Formula, System, measured, Functional, Remark, Result
tetragonal perovskite lead(II) titanate, -, "highest zone-centre phonon = 626.8 cm⁻¹ (tetragonal perovskite, ceramic, 300 K, unpolarised Raman)", PBE, without LO-TO splitting, top zone-centre optical mode 755 cm⁻¹
HfPtS4, "sheet, +0.5% biaxial strain in its plane", -, PBEsol, -, electron affinity χ 5.19 eV